With PBEsol, we obtain for a sheet of TiSnSe4 (+3.2% biaxial strain in its plane) a work function Φ of 6.0 eV.

Calculations on low quartz (silicon(IV) oxide) (-1.6% equibiaxial strain in (0001)) with Vashishta (force field) yield a cell volume per atom of 12 Å³/atom. Measurements on unstrained SiO2 (P3121) find a volume of 12.56 Å³/atom (diffraction).

With PET-OMat-S+D3(BJ) (machine-learned potential), we obtain for zinc-blende indium monophosphide (uniaxially strained by +2.4% along [001], zero transverse strain) a minimum optical phonon frequency ω_min at the Γ point (imaginary modes negative) of 286.0 cm⁻¹.

Calculations on orthorhombic SrZrO3 (strontium zirconium trioxide) (Imma) with rev-vdW-DF2 (remark: doubtful: it includes the strain energy of another functional's geometry) yield a ΔE (vs. Pm-3m phase) of -47.32 meV per atom.